| compound | space group | case | measured | method | remark | result |
|---|---|---|---|---|---|---|
| ordered Sn0.25Si0.75 | P3m1 | [1-100] axis strained by +3.6%, remaining dimensions unchanged | - | DFT-PBEsol | without LO-TO splitting | ω_max(Γ) 445 cm-1 |
| Si2CO6 | C2 | - | - | GLLB-SC | - | hole eff. mass (directional harmonic avg.) 3.217 m₀ |
| Ge4SSe2Te | Pm | - | - | HSE06@PBE | - | calculated band gap E_g 0.89 eV |
| GaAlIn2O6 | R3 | +1% isotropic strain within the (0001) plane | - | DFT-PBEsol | - | strain energy E_s 2.569 meV per atom; average in-plane stress (σ_xx + σ_yy)/2 (tensile > 0) 4.119 GPa |
| NiPd3Co4 | Amm2 | -1% isotropic strain within the (001) plane | - | EAM (force field) | - | V/N 12.6 Å³/atom |
| TaTeSe | - | sheet, on the lattice of MoTeSe | - | DFT-PBEsol | - | work function φ 4.93 eV |
| MoNb3O8 | Cmmm | -1% isotropic strain within the (100) plane | - | WC | - | density of electronic states g(E) within roughly 0.4 eV on either side of the Fermi level 0.414 states/eV per atom; DOS spin polarization near E_F -5.97 %; largest local spin magnetic moment μ_spin 1.442 μB |
| LiNbO3-type magnesium metastannate | - | uniaxial strain ∥ [0001]: -3% | MgSnO3 (phase not stated): optical gap = 3.38 eV (film, direct allowed, spray-deposited from 1:1 Mg:Sn solution, annealed at 500 C, Tauc plot) | PBE0@PBE | - | calculated band gap E_g 4.78 eV |
| PtAu | P-6m2 | +0.75% biaxial strain in the (0001) plane | - | DFT-PBEsol | - | lowest ω_opt(Γ) (< 0 if imaginary) 40.84 cm-1 |
| AlTiIn2SbAs3 | Cm | - | - | MACE-MPA-0 (machine-learned potential) | without LO-TO splitting | ω_max(Γ) 302 cm-1 |
| RuCo3Si4 | R3 | -2% biaxial strain in the (0001) plane | - | DFT-PBEsol | - | net spin moment 0.10 μ_B/atom |
| AuCoVY | Amm2 | - | - | DFT-PBE | - | V/N 19.2 Å³/atom |
| ordered Sn0.25Si0.75O2 | C2 | uniaxial strain ∥ [001]: +1% | - | HSE06@PBE | - | calculated direct band gap 5.504 eV |
| SnLa2N2S2 | P-6m2 | - | - | DFT-PBEsol | doubtful: it includes the strain energy of another functional's geometry | ΔE_f -0.95 eV/atom |
| ordered Ti0.5Hf0.5O2 | Cmmm | (001) in-plane biaxial strain of +1.6%, no out-of-plane cell relaxation | - | DFT-PBEsol | - | conduction-band effective mass 0.99 m₀ |
| Sb2SeTe2 | - | sheet, uniaxially strained by +1.5% along a shortest lattice vector, transverse dimensions unchanged | - | SevenNet-0 (machine-learned potential) | - | strain energy E_s 0.717 meV per atom; 2D uniaxial stress σ (positive in tension) 0.496 N/m |
| ordered Ge0.1Si0.9 | I-4m2 | - | - | vdW-DF-cx | doubtful | conduction-band effective mass 0.26 m₀ |
| O3Br | - | sheet | - | HSE06@PBE | - | calculated direct band gap 2.599 eV |
| NbTaSrLi2O7 | P4/mmm | - | - | MACE-MPA-0 (machine-learned potential) | - | ΔE_f -2.86 eV/atom |
| ordered WS1.2Se0.8 | Cm | (001) in-plane biaxial strain of -2.4%, no out-of-plane cell relaxation | - | DFT (LDA) | - | hole eff. mass (directional harmonic avg.) 0.751 m₀ |
| LaCrO3 | Pm-3m | - | volume = 11.86 Å³/atom (diffraction) | DFT-PBEsol | not the ground state | V/N 11.4 Å³/atom |
| NiCo2Ta | Pmm2 | - | - | PET-OMat-S (machine-learned potential) | - | ΔE_f -0.08 eV/atom |
| MoW2Si6 | C222 | uniaxial strain ∥ [001]: -1% | - | DFT-HSE06 | - | calculated band gap E_g 0.30 eV |
| marcasite-type RuSb2 | Pnnm | -2% biaxial strain in the (001) plane | - | PET-OMat-S+D3(BJ) (machine-learned potential) | - | lowest ω_opt(Γ) (< 0 if imaginary) 86.43 cm-1 |
| ordered Hf0.25Zr0.75N | P-3m1 | P-3m1 ordering, 25% unlike pairs | - | PW91 | - | density of electronic states g(E) within roughly 0.4 eV on either side of the Fermi level 0.275 states/eV per atom |
| PdCo2RuSi8 | P2/m | - | - | DFT-PBEsol | - | density of electronic states g(E) within roughly 0.4 eV on either side of the Fermi level 0.343 states/eV per atom |
| ordered Zr0.25Ti0.75Si | Pm | -2% isotropic strain within the (001) plane | - | DFT-PBE | - | V/N 15.3 Å³/atom |
| HfNF | P-1 | (001) in-plane biaxial strain of +2%, no out-of-plane cell relaxation | - | HSE06@PBE | - | calculated direct band gap 4.250 eV |
| MoSSe | - | sheet, +2% biaxial strain in its plane | - | Stillinger-Weber (force field) | without LO-TO splitting | ω_max(Γ) 489 cm-1 |
| V4Y3GdO16 | C222 | - | - | PBE+U | - | V/N 13.9 Å³/atom |
| TaSbSe5 | Cmmm | external pressure of 20 GPa | - | DFT-r2SCAN | - | density of electronic states g(E) within roughly 0.4 eV on either side of the Fermi level 0.596 states/eV per atom |
| ordered Sn0.5Ge0.5O | P4mm | - | - | DFT (LDA) | doubtful: it includes the strain energy of another functional's geometry | configurational energy (P4/nmm ordering taken as zero) 6.017 meV per atom |